Na₂PbNP [P4/mmm, No. 123] by PET-OMat-S (machine-learned potential) => bulk modulus 39 GPa
WC-type TaC, at a pressure of 3 GPa by PBE => volume per atom 11.5 A^3/atom [observed: TaC (Fm-3m) at ambient pressure: volume = 11.04 Å³/atom (diffraction)]
TaPtS4, sheet, +4.5% biaxial strain in its plane by PBE (remark: without LO-TO splitting) => highest optical phonon frequency at Γ 314 cm^-1
Ba₄MgZnAs₄ [I222, No. 23], -1.5% (001) biaxial strain by PBE => longest As bond length in the first coordination shell 2.676 angstrom, εzz (z normal to the (001) plane) 1.001 %
TiSi₃O₈ [C2/m, No. 12] by PBE => harmonic mean of the directional hole effective masses 1.510 m₀
In₄Al₄As₇Sb [Pm, No. 6], +0.5% (001) biaxial strain by PBE => strain energy per atom 0.359 meV per atom, direction-averaged in-plane stress σip (positive for tension) 0.418 GPa
fcc Au by PBE => N(E) within ~0.2 eV of EF 0.286 states/eV per atom, mean Fermi speed 13.61 10⁵ m/s, Hill shear modulus 23.78 GPa, Young's modulus (Voigt–Reuss–Hill average) 67.55 GPa, C11 156.0 GPa, C12 133.9 GPa [observed: shear modulus = 28 GPa (fcc, polycrystal), Young's modulus = 79 GPa (annealed), C11 = 190 GPa (fcc, 298 K), C12 = 163 GPa (fcc, 298 K)]
ferruccite (NaBF4) [Cmcm], +3.6% shear strain between [010] and [001] by PBEsol => strain energy per atom 0.680 meV per atom, σ_shear 0.487 GPa
NaTlSb₂Se₄ [C2/m, No. 12] by PBEsol (remark: without LO-TO splitting) => highest optical phonon frequency at Γ 177 cm^-1
NbSeS [P3̄m1, No. 164] by rev-vdW-DF2 => volume per atom 20.7 A^3/atom
ScPb₂NbO₆ [Amm2, No. 38], (001) biaxial strain, ε∥ = -1.5%, ε⊥ = 0 by MS2 => harmonic mean of the directional hole effective masses 0.537 m₀, strain energy per atom 6.712 meV per atom, direction-averaged in-plane stress σip (positive for tension) -4.908 GPa
VHfS₄ [P2/m, No. 10] by PBE (remark: doubtful: it includes the strain energy of another functional's geometry) => ΔEf -1.20 eV/atom
Ir4SiGe [P-6m2] by WC (remark: doubtful: it includes the strain energy of another functional's geometry) => ΔEf -0.16 eV/atom
Pb2TiZrO6 [Pmm2] by r²SCAN (remark: doubtful) => harmonic mean of the directional hole effective masses 0.590 m₀
stishovite (SiO₂) by PBE (remark: doubtful) => ΔE (vs. P1 phase) 159.7 meV per atom
SiGe [Imm2] by PBE => theoretical density 3.604 g/cm^3, average nearest-neighbour interatomic distance 2.397 angstrom, lattice constant a 3.956 angstrom, unit-cell edge length b 6.849 angstrom, unit cell dimension c 6.851 angstrom, mean distance between the germanium site and the 4 closest atoms 2.447 angstrom